As measured, bulk InP (sphalerite, F-43m) has a band gap of 1.35 eV (at Γ). We ran HSE06@PBE on a (110)-oriented surface of InP (10.4 Å thick film) and found that its calculated band-gap energy is 1.63 eV.
We ran DFT-PBEsol on a (001)-oriented surface of O₂Ti-II (9.8 Å thick film) and found that its mean nearest-neighbor separation is 1.830 Å, its slab thickness d between the centres of the outermost atoms is 8.915 Å and its shortest interatomic distance d_min is 1.810 Å.
We ran DFT-PBE on BaCa₂Mo₂O₁₂Sr₃ [P-4m2] (remark: doubtful) and found that its average electron effective mass is 0.89 m_0.
We ran DFT-r2SCAN on the (110) surface of CoPd2Ni [Pmm2] (6.4 Å film) and found that its E_vac − EF is 4.94 eV.
When a (0001)-oriented surface of CrN₃Sr₃ [P6₃/m] (10.5 Å thick film) is calculated with DFT-PBE (remark: doubtful), the surface formation energy is 0.61 J/m2.
In the lab, AlCuSe2 (I-42d) shows a band gap of 2.5 eV (optical absorption and thermoreflectance). We ran PBE+D3(BJ) on chalcopyrite AlCuSe₂ and found that its calculated band-gap energy is 1.12 eV.
We ran DFT-PBEsol on a (001)-oriented surface of NTi (4.2 Å thick film) (remark: doubtful: it includes the strain energy of another functional's geometry) and found that its surface formation energy is 1.65 J/m2.
We ran LAK on a neutral N vacancy (site 3 of 8) in Ge5SiN8 [Pm] (28-atom cell, from the pure elements) (remark: doubtful: it includes the strain energy of another functional's geometry) and found that its formation enthalpy is 3.11 eV.
When Ga_Cd (next to 1 S and 3 Se) in Cd₄S₂SeTe [P3m1] (substitution level 1/16) is calculated with DFT-PBEsol, the cell length a is 4.271 Å, the unit-cell parameter c is 13.96 Å, the average of the 4 shortest interatomic distances from the doping site is 2.468 Å and the ΔV_atom/V_atom is -0.197 %.
When a neutral B vacancy (next to 2 B, 4 Co and 3 Ni) in FeCo2NiB4 [Amm2] (24-atom cell) is calculated with DFT-r2SCAN (remark: doubtful), the average outward breathing displacement of the defect's nearest neighbours is 0.000 Å and the maximum host-atom displacement Δr_max is 0.037 Å.
We ran DFT-PBEsol on neutral Se_Pt in PtSeTe [P3m1] (supercell of 27 atoms) (remark: doubtful: it relaxed to a cell whose proportions differ from the given one's by over 8%) and found that its electronic density of states near the Fermi level (within about 0.4 eV) is 0.369 states/eV per atom.
When Al₂InO₆Sc [Imm2] is calculated with vdW-DF, the enthalpy of formation is -2.87 eV per atom.
When F substituting for O in MgZnO2 [R-3m] (1 in 14) is calculated with SevenNet-0 (machine-learned potential), the substitution energy E_sub is 1.14 eV.
We ran DFT-PBE on In substituting for Hg (next to 3 Sb) in K2Hg2BiSb [P-6m2] (1 in 8) (remark: doubtful: the moment doesn't fit the electron count, so bands are partly filled on this k-mesh) and found that its M_tot per cell is 0.553 μB and its highest spin magnetic moment among all atomic sites is 0.162 μB.
When Si substituting for Sb (site 3 of 4) in a sheet of Sb6SSe4Te4 (16.7% Si) is calculated with DFT-HSE06 (remark: doubtful: a missing or small moment may come from starting with too little spin, or none), the calculated width of the largest electronic gap close to EF is 0.479 eV, the calculated highest occupied to lowest unoccupied eigenvalue gap is 0.000 eV, the M_tot per cell is 0.000 μB and the highest spin magnetic moment among all atomic sites is 0.000 μB.
When a (100)-oriented surface of Ge₂LaPd₂ [I4/mmm] (6.6 Å thick film) is calculated with PBEsol+SOC, the electronic density of states near the Fermi level (within about 0.2 eV) is 0.884 states/eV per atom.
When GeHf₂O₈Si [C2/m] is calculated with MACE-MPA-0 (machine-learned potential), the average volume per atom is 10.7 Å³ per atom.
We ran DFT-PBEsol on a (11-20)-oriented surface of GeHg₂Li₄Mg [R3m] (4.6 Å thick film) and found that its electronic density of states near the Fermi level (within about 0.2 eV) is 0.387 states/eV per atom.
When Au_Zn in Cu₂Se₄SiZn [I-4] (substitution level 1/4) is calculated with SevenNet-l3i5 (machine-learned potential), the substitution energy E_sub is 1.61 eV.
When MgP₂Si [Pna2₁] is calculated with r²SCAN+rVV10 (remark: doubtful: it includes the strain energy of another functional's geometry), the enthalpy of formation is -0.51 eV per atom.
We ran rSCAN on CdO₄SnZn [Pmc2₁] (remark: doubtful: it includes the strain energy of another functional's geometry) and found that its enthalpy of formation is -1.56 eV per atom.
We ran DFT-PBE on a (110)-oriented surface of CsCl-type LiPb (7.6 Å thick film) and found that its surface formation energy is 0.45 J/m2.
When a (100)-oriented surface of CoHfNiSi₂ [I-4m2] (3.7 Å thick film) is calculated with SevenNet-0 (machine-learned potential), the surface formation energy is 2.00 J/m2.
When CoRh [P-6m2] is calculated with DFT-r2SCAN, the electronic density of states near the Fermi level (within about 0.4 eV) is 0.818 states/eV per atom, the spin polarization near the Fermi level is -41.40 % and the highest spin magnetic moment among all atomic sites is 2.156 μB.